Computed values

MnSb₃(PO₄)₆ (space group P1); r2SCAN+U shifted to the HSE06 gap; n (λ = 589 nm, E at 57° to b) 1.64; principal refractive index at 589 nm (axis inclined 17° to c) 1.67; principal refractive index at 589 nm (16° from a) 1.68
Hf₂GeSi (space group P2₁/m); r2SCAN meta-GGA; calculated E_g (with SOC) 0.00 eV
SrSiN₂ (space group I4̄2d); HSE06 hybrid DFT; calculated direct band gap 4.79 eV; calculated E_g (with SOC) 4.61 eV; vs expt.: SrSiN2 (P21/c): band gap 4.2 eV (powder, diffuse reflectance), optical gap 4.2 eV (roughly, at an unstated temperature)
Sc2ZrRh3Si3 (space group Amm2); r2SCAN meta-GGA; Im ε_inter at ħω = 0.5 eV 26; Im ε_inter at ħω = 0.75 eV 23; Im ε_inter at ħω = 1 eV 25; Im ε_inter at ħω = 1.25 eV 26; Im ε_inter at ħω = 1.5 eV 22; Im ε_inter at ħω = 2 eV 16
BaGa₂Ge₂ (space group P3̄m1); r2SCAN meta-GGA; volume 24.9 Å³ per atom
CsLi₂As (space group Pmmn); r2SCAN+rVV10; energy separation between the two highest valence bands 0.17 eV
cubic ZrC; r2SCAN meta-GGA; elastic tensor component C11 473 GPa; elastic tensor component C12 109 GPa; elastic tensor component C44 165 GPa; vs expt.: C11 472 GPa (cubic, single crystal, 298 K), C12 98.7 GPa (cubic, single crystal, 298 K), C44 159 GPa (rock salt, single crystal)
Ca2Rh5GaB2 (space group P4/mbm); r2SCAN meta-GGA; Ga NQCC (absolute value) 22.7 MHz; Ga NQR frequency ν_NQR (highest line) 11.4 MHz; electric field gradient V_zz at B -0.20 ×10²¹ V/m²; η_Q(B) 0.82; B NQCC (absolute value) 0.193 MHz; B NQR frequency ν_NQR (highest line) 0.107 MHz
LaNiRh₄Sn₂ (space group R3̄m); r2SCAN meta-GGA; volume 17.8 Å³ per atom
Ba₈Bi₄H₂O (space group I4/mmm); r2SCAN + SOC; spin splitting ΔE_VB 0.00 meV; k-linear spin-splitting coefficient of the valence band 0.00 eV Å; conduction-electron spin splitting 0.00 meV; CB spin-splitting coefficient α 0.00 eV Å
BeAl₂S₄ (space group I4̄2m); r2SCAN + SOC; SOC-corrected r2SCAN band gap 3.42 eV
Ba₃ZnU₂O₉ (space group P3̄m1); r2SCAN+U; energy above the hull (EAH) 0.0 meV/atom; density 7.73 g/cc
Cs2SnGe3O9 (space group P63/m); r2SCAN meta-GGA; effective mass of conduction electrons within the a–b plane 0.42 mₑ; m_e* along c 0.34 mₑ
Ni₈Ru (space group I4/mmm); r2SCAN meta-GGA; spontaneous magnetization 0.92 T; spin polarization ratio at the Fermi level -55 %
NaAuUSe₃ (space group Cmcm); r2SCAN+rVV10; total magnetic moment per atom 0.00 μ_B/atom
Ba5CaAu3 (space group P2/m); r2SCAN meta-GGA; Drude plasma frequency 1.87 eV; √⟨v_F²⟩ 2.86 ×10⁵ m/s; ρ_0λ product 43.3 ×10⁻¹⁶ Ω m²; lowest free-carrier plasma energy 1.50 eV; maximum plasma frequency 2.10 eV; resistivity–mean free path product along the best axis 36.0 ×10⁻¹⁶ Ω m²
ZnSc₅Se₄ (space group I4/m); r2SCAN meta-GGA; unscreened free-carrier plasma energy ħω_p 2.63 eV; minimum unscreened plasma energy over polarizations 2.54 eV; lowest plasmon energy ħω_pl 11.33 eV; localised surface plasmon Q factor (−ε_1/ε_2) for 633 nm light 0.14; total solar absorptance of an opaque surface 51 %; luminous transmittance of a 10 nm thick film 44 %
CaMn₂O₂(PO₄)₂ (space group Fddd); r2SCAN+U; largest sphere-integrated spin magnetic moment 2.28 μB; mean spin-splitting energy over the uppermost 1 eV of the occupied bands 0.052 eV; average spin splitting within 1 eV above the conduction band minimum 0.090 eV; min E(other magnetic orders) − min E(altermagnetic orders) 0.2 meV per magnetic atom
BaAsO₃ (space group P1); r2SCAN meta-GGA; m_e* at 18° from [101̄] 0.74 mₑ; m_e* at 14° from [101] 1.9 mₑ; conduction-band effective mass 13° off the ac-plane normal 3.1 mₑ
BaRuAuP (space group P4/nmm); r2SCAN meta-GGA; mean Bader basin volume V_Bader of Ba 26.4 Å3; mean Bader basin volume V_Bader of Ru 16.8 Å3; mean Bader basin volume V_Bader of Au 27.5 Å3; mean Bader basin volume V_Bader of P 21.0 Å3
HfZr₂Ge₂ (space group P4/mbm); r2SCAN meta-GGA; mean ε2 over 800–2500 nm (interband only, no Drude term) 28
Sr₄PtO₆ (space group R3̄c); GW (G₀W₀@r2SCAN); calculated direct band gap 4.46 eV; Z_VBM 0.77; quasiparticle weight at the conduction band minimum 0.78; calculated E_g (with SOC) 4.41 eV; calculated smallest direct gap including spin–orbit coupling (SOC) 4.41 eV
Cs₂AgCaBr₅ (space group Cmc2₁); r2SCAN+rVV10; ΔE_f -1.78 eV per atom
LaAuZn (space group P6̄m2); r2SCAN meta-GGA; absorption cross section per particle volume (C_abs/V) for a small sphere immersed in water, 400 to 700 nm 31 μm²/μm³; absorption cross section per particle volume (C_abs/V) for a small sphere immersed in water, 700 to 1350 nm 4.4 μm²/μm³